Q: What does r2SCAN give for L12 Pt₃Y (Pm3̄m) ((001)-plane biaxial strain: -1%) (remark: without LO-TO splitting)?
A: The highest Γ-point phonon frequency is 202 1/cm.

Task: estimate the PBEsol result for TaWAl6 (Cmmm) (remark: without LO-TO splitting).
Answer: highest Γ-point phonon frequency 399 1/cm

Q: What does PBE give for carbon (Fd3̄m) (at 3 gigapascals) (remark: without LO-TO splitting)?
A: The highest Γ-point phonon frequency is 1302 1/cm.
Experiment gives C (diamond, Fd-3m) at ambient pressure a highest zone-centre phonon of 1332 cm⁻¹ (single crystal, T2g, Raman).

Q: What does PBEsol give for pyrite-type RuS2 (Pa-3) (remark: without LO-TO splitting)?
A: The highest Γ-point phonon frequency is 438 1/cm.

Q: What does PBEsol give for Ta₂Ag intermetallic (P3̄m1) (in the Mo₂Ag lattice) (remark: without LO-TO splitting)?
A: The highest Γ-point phonon frequency is 190 1/cm.

Q: What does PET-OMAD-S (machine-learned potential) give for hafnium cobalt silicide (HfCo₂Si₂) (I4/mmm) (remark: without LO-TO splitting)?
A: The highest Γ-point phonon frequency is 528 1/cm.

Task: estimate the PBEsol result for TaTiC2 (R-3m) (remark: without LO-TO splitting).
Answer: highest Γ-point phonon frequency 727 1/cm

Task: estimate the SevenNet-l3i5 (machine-learned potential) result for scandium cadmium germanide (ScCdGe) (P6₃mc) (remark: without LO-TO splitting).
Answer: highest Γ-point phonon frequency 188 1/cm

Q: What does PBEsol give for w-boron nitride (P6₃mc) (+2.25% shear, axes [112̄0] and [0001]) (remark: without LO-TO splitting)?
A: The highest Γ-point phonon frequency is 1118 1/cm.
Measurements on unstrained BN (hexagonal, AA' stacking, P63/mmc) find a highest zone-centre phonon of 1366 cm⁻¹ (Raman spectroscopy).

Q: What does r2SCAN give for NbMo2 (P-3m1) (remark: without LO-TO splitting)?
A: The highest Γ-point phonon frequency is 236 1/cm.

Q: What does PBEsol give for wurtzite aluminium nitride (P6₃mc) (remark: without LO-TO splitting)?
A: The highest Γ-point phonon frequency is 715 1/cm.
As measured, AlN (F-43m) has a highest zone-centre phonon of 646 cm⁻¹ (film, infrared spectroscopic ellipsometry).

Task: estimate the PBEsol result for Ruddlesden-Popper Ba2SnO4 (I4/mmm) (at 3 GPa) (remark: without LO-TO splitting).
Answer: highest Γ-point phonon frequency 641 1/cm

Task: estimate the PBEsol result for dilithium oxide (Fm3̄m) ((111)-plane biaxial strain: +1.2%) (remark: without LO-TO splitting).
Answer: highest Γ-point phonon frequency 532 1/cm
Experiment gives unstrained Li2O (antifluorite, Fm-3m) a highest zone-centre phonon of 520 cm⁻¹ (powder, Raman spectroscopy).

Q: What does PBEsol give for TiAgCuW intermetallic (P4mm) (remark: without LO-TO splitting)?
A: The highest Γ-point phonon frequency is 252 1/cm.

Q: What does r2SCAN give for GaBP2 (P3m1) (remark: without LO-TO splitting)?
A: The highest Γ-point phonon frequency is 713 1/cm.

Q: What does PBEsol give for rocksalt lithium bromide (Fm3̄m) (remark: without LO-TO splitting)?
A: The highest Γ-point phonon frequency is 181 1/cm.
Measurements on LiBr (Fm-3m) find a highest zone-centre phonon of 171 cm⁻¹ (film, 295 K, far-infrared transmission minimum).

Task: estimate the PBEsol result for B19 IrMo (remark: without LO-TO splitting).
Answer: highest Γ-point phonon frequency 227 1/cm

Task: estimate the PBEsol result for tetragonal barium dioxide (I4/mmm) (remark: without LO-TO splitting).
Answer: highest Γ-point phonon frequency 919 1/cm
In experiments on it, the highest zone-centre phonon is 843 cm⁻¹ (powder, Raman).

Q: What does PET-OMat-S (machine-learned potential) give for ordered AlP₀.₅As₀.₅ (R3̄m) (remark: without LO-TO splitting)?
A: The highest Γ-point phonon frequency is 299 1/cm.

Task: estimate the PBEsol result for WMoCuAl5 (P4/mmm) (remark: without LO-TO splitting).
Answer: highest Γ-point phonon frequency 393 1/cm

Q: What does PET-MAD-S 1.6 (machine-learned potential) give for scandium silver nitride (Sc₃AgN) (Pm3̄m) (remark: without LO-TO splitting)?
A: The highest Γ-point phonon frequency is 469 1/cm.

Q: What does MACE-MPA-0 (machine-learned potential) give for W₂Nb intermetallic (P3̄m1) (remark: without LO-TO splitting)?
A: The highest Γ-point phonon frequency is 237 1/cm.

Task: estimate the PET-OMat-S (machine-learned potential) result for BeCdSSe (P3m1) (remark: without LO-TO splitting).
Answer: highest Γ-point phonon frequency 503 1/cm

Q: What does PBE give for cubic boron monoarsenide (at 12 gigapascals) (remark: without LO-TO splitting)?
A: The highest Γ-point phonon frequency is 733 1/cm.
In the lab, BAs (zinc blende, F-43m) at ambient pressure shows a highest zone-centre phonon of 698 cm⁻¹ (single crystal, 294 K, Raman spectroscopy).